Crystal; Space group; System; lab value; Method; Phonon-limited resistivity at 300 K [μΩ cm]
C1 N3 Ti4; No. 65; -; -; r2SCAN meta-GGA; 16
C1 Hf1 S1 Zr1; No. 187; -; -; r2SCAN meta-GGA; 16
Cu; Fm-3m; +2% uniaxial strain along [110], other dimensions held; unstrained Cu (fcc, Fm-3m): resistivity 1.71 μΩ cm (300 K); DFT (PBEsol); 2
W2VSi6; C222; -; -; DFT (PBEsol); 30
La2 Mg1 Sr1; No. 225; -; -; DFT (PBEsol); 119
Ti5AgAl4; P4/mmm; -; -; DFT (PBEsol); 25
Al3 Ir1; No. 13; -; -; r2SCAN meta-GGA; 20
As1 Ga2 N1; No. 160; pressure: 12 GPa; -; DFT (PBEsol); 52